θ-Al2O3 (C2/m) by PET-MAD-S 1.6 (machine-learned potential) => volume 9.4 Å³/atom [measured: volume 9.37 Å³/atom (diffraction)]
MnFe2PdNi8 (P4mm) by PBE => volume 11.6 Å³/atom
monoclinic Nb2AsP (Cc), +1.6% biaxial strain in the (001) plane by MACE-MPA-0 (machine-learned potential) => volume 16.7 Å³/atom
HfVTi2O8 (Cmm2), -0.5% biaxial strain in the (100) plane by PBEsol => volume 10.7 Å³/atom
B2 NiMn (Pm-3m), at 1.5 GPa by PBEsol => volume 11.7 Å³/atom [measured: NiMn (Pm-3m) at ambient pressure: volume 13.23 Å³/atom (diffraction)]
δ-Pd2Al3 (P-3m1) by MACE-MPA-0 (machine-learned potential) => volume 16.2 Å³/atom
cubic fluorite SnO2 by AM05+SOC => volume 10.9 Å³/atom [measured: SnO2 (P42/mnm): volume 11.92 Å³/atom (diffraction)]
hexagonal CoRhAs (P-62m), at 4 GPa by MACE-MPA-0 (machine-learned potential) => volume 13.7 Å³/atom [measured: CoRhAs (Pnma) at ambient pressure: volume 12.99 Å³/atom (diffraction)]